Calculated properties

rhombohedral GaLaO3 by PBEsol -> lattice constant a 5.528 Å, lattice constant c 13.28 Å, density 7.278 g/cm³, mean distance to the nearest neighbour 2.061 Å, shortest distance between two atoms 1.975 Å; vs experimental value: a = 5.579, c = 13.54 Å (high-temperature, LaAlO3 type, high-temperature phase, hexagonal axes); GaLaO3 (perovskite, Pnma): density 7.208 g/cm³ (from unit-cell volume)
AgAl2Co in P4/mmm, #123, Ni-on-Co substitution, doped with 25% nickel, biaxially strained by -3% in the ordered crystal's own (001) plane by PBEsol -> lattice constant a 2.764 Å, lattice constant c 7.054 Å, mean distance from the doped site to its 8 nearest neighbours 2.445 Å, change in volume per atom 0.479 %
MoN2V in P-3m1, #164 by r2SCAN -> lattice constant a 2.805 Å, lattice constant c 5.469 Å
BiCe2O2 in I4/mmm, #139 by PBEsol -> lattice constant a 3.974 Å, lattice constant c 12.77 Å, density 8.584 g/cm³, mean distance to the nearest neighbour 2.542 Å, shortest distance between two atoms 2.315 Å; vs experimental value: a = 4.037, c = 13.746 Å (ThCr2Si2-type, powder, diffraction)
Al5Ga3N8 in P3m1, #156, Si-on-Ga substitution (site 1 of 3), 16.7% Si substitution by PBEsol -> lattice constant a 3.137 Å, lattice constant c 20.19 Å, mean distance from the doped site to its 4 nearest neighbours 1.857 Å, change in volume per atom -0.459 %
TaSSe in P63mc by PBE+D3(BJ) -> lattice constant a 3.362 Å, lattice constant c 12.37 Å, density 8.005 g/cm³, mean distance to the nearest neighbour 2.509 Å, mean spacing of the layers 6.186 Å
Mg6ZnO7 in R-3m by PBEsol -> lattice constant a 2.985 Å, lattice constant c 51.11 Å
GaN4Sc3 in Cmmm, #65 by PBE -> lattice constant a 6.251 Å, lattice constant b 9.056 Å, lattice constant c 3.154 Å, density 4.847 g/cm³, mean distance to the nearest neighbour 2.206 Å, mean distance from Ga to its 6 nearest neighbours 2.224 Å